First-principles data

orthorhombic tridymite (SiO2) [C2221], (110) surface plane, 4.4-Å-thick slab / PBEsol+D3(BJ) / calculated smallest direct gap 5.659 eV [measured: bulk SiO2 (P42/mnm): optical gap 8.75 eV (single crystal, 290 K, optical absorption threshold)]
AlNbO4 [Pbcn] / r2SCAN+rVV10 / energy of formation -3.1 eV per atom
ZnSnAsSb [R3m], neutral As antisite on the Sn site (As_Sn), supercell size: 28 atoms, reference: pure elements / PBEsol / defect formation energy 0.7 eV
ordered Ge0.125Si0.875 [Amm2], Ge-site In (In_Ge), 1 out of 4 / LDA (remark: doubtful: it includes the strain energy of another functional's geometry) / substitution energy 1.2 eV
SnS2 [I41/amd], Ti substituting for Sn, 1 in 8 / r2SCAN / lattice constant a 7.340 Å / lattice constant c 10.36 Å / mean distance from the doped site to its 6 nearest neighbours 2.475 Å / change in volume per atom -1.701 %
ZnSnN2(11-20) [R3m], 5.1-Å-thick slab / LDA / surface energy 1.7 J/m²
C [Fd-3m], (111) surface, 6.2 Å film, hydrogen-capped / HSE06@PBE / ionization potential 4.4 eV
YC6 [P63/mmc], neutral C self-interstitial (C_i), supercell of 42 atoms / PBEsol / largest shift of a host atom 0.865 Å